Calculated properties

Be2 Co1 Ni1 (space group P4/mmm) by DFT-r2SCAN → net magnetic moment 0.0 μB per atom
Al4 Ir3 Rh1 (space group P4/mmm) by phonons alone in PBEsol, at 300 K → mean free path of electrons at 300 K 70.9 nm
Na2 O4 W1 (space group C2/c) by r²SCAN+rVV10 → volume 12 Å³ per atom [experiment: Na2 O4 W1 (Fd-3m): volume 13.59 Å³/atom (298 K, diffraction)]
Ir2 Sc1 Zn1 (space group Fm-3m) by DFT-PBEsol → logarithmic mean energy of the phonons that couple 12.6 meV, product of λ and the phonons' mean square energy 86 meV², thermodynamic critical field at 0 K 0 mT